| Crystal | Symmetry | measured | Method | Remark | Result |
|---|---|---|---|---|---|
| Hf2GeSeS4 | P21/m, no. 11 | - | r²SCAN | - | E_f -1.41 eV/atom |
| Li11Sr4Ca4CuP4N16 | P1 | - | HSE06 | - | calculated energy gap 3.03 eV |
| BaPtGe | P213, no. 198 | volume 25.59 Å³/atom (diffraction) | r²SCAN | - | cell volume per atom 26.1 Å³ per atom |
| pyrochlore Hg2Ta2O7 | - | - | r²SCAN | no self-trapped carrier was found | self-trapping energy of the electron polaron 0.00 eV |
| LiMg4CoF12 | P21212, no. 18 | - | r²SCAN | the magnetic order is undecided | magnetic energy difference ΔE = E_other − E_FM (lowest-energy other order) -1 meV per magnetic atom |
| Sr2La2SiTe2Se | R-3m, no. 166 | - | r2SCAN+rVV10 | - | bulk elastic modulus 49 GPa |
| pyrite-type OsTe2 | - | - | HSE06 | - | calculated direct band gap 0.53 eV; bandgap calculated with spin–orbit coupling (SOC) 0.30 eV |
| NiCu17Ge2 | Pmm2, no. 25 | - | r²SCAN | - | shear modulus G 52 GPa; modulus of elasticity 141 GPa |